First-principles data

Calculations on ScInO$_3$ (scandium indium oxide) (space group R32, No. 155) (+2% biaxial (0001) strain at constant perpendicular cell length) with r2SCAN meta-GGA yield a mean distance to the closest neighbouring atom of 2.136 Å, a shortest center-to-vertex distance in the O coordination polyhedron of 2.113 Å and a longest O bond length in the first coordination shell of 2.299 Å.

Calculations on the Lu-V-Mo compound LuVMo$_2$ (space group P2/m, No. 10) (with the lattice vectors of ScVMo$_2$) with DFT (PBEsol) yield a mean distance to the closest neighbouring atom of 2.640 Å and a mean bond length between the Lu site and its 14 nearest neighbours of 2.932 Å.

With DFT (PBEsol), we obtain for φ-AgIn2 (space group I4/mcm) (+3.6% biaxial strain in the (100) plane, other dimensions held) a mean distance to the closest neighbouring atom of 2.954 Å, a shortest center-to-vertex distance in the In coordination polyhedron of 2.984 Å and a longest In bond length in the first coordination shell of 3.761 Å.

Calculations on P-AuBr with PBE+D3(BJ) (remark: doubtful) yield a mean distance to the closest neighbouring atom of 2.505 Å, a unit cell dimension c of 12.45 Å and a min. NN distance for Au of 2.505 Å. When it is measured, a = 4.296, c = 12.146 Å (diffraction).

With DFT (PBEsol), we obtain for TiMoGe$_2$Si$_2$ (space group C2, No. 5) (+2.4% biaxial (100) strain at constant perpendicular cell length) a mean distance to the closest neighbouring atom of 2.586 Å, a shortest center-to-vertex distance in the Ti coordination polyhedron of 2.613 Å and a longest Ti bond length in the first coordination shell of 3.332 Å.

With r2SCAN meta-GGA, we obtain for Cd$_2$SnO$_4$ (cadmium tin oxide) (space group Imma, No. 74) (with the lattice vectors of Zn$_2$SnO$_4$) a mean distance to the closest neighbouring atom of 2.015 Å and an average distance from the Cd site to its first coordination shell of 2.112 Å.

With DFT (PBEsol), we obtain for ZnTe (zinc telluride) (space group P6$_3$mc, No. 186) (+2% biaxial (0001) strain at constant perpendicular cell length) a mean distance to the closest neighbouring atom of 2.651 Å, a shortest center-to-vertex distance in the Zn coordination polyhedron of 2.647 Å and a longest Zn bond length in the first coordination shell of 2.670 Å.

Calculations on HfTiV2O8 (space group Cm) (+2.4% biaxial strain in the (010) plane, other dimensions held) with DFT (PBEsol) yield a mean distance to the closest neighbouring atom of 1.863 Å, a shortest center-to-vertex distance in the Hf coordination polyhedron of 2.006 Å and a longest Hf bond length in the first coordination shell of 2.152 Å.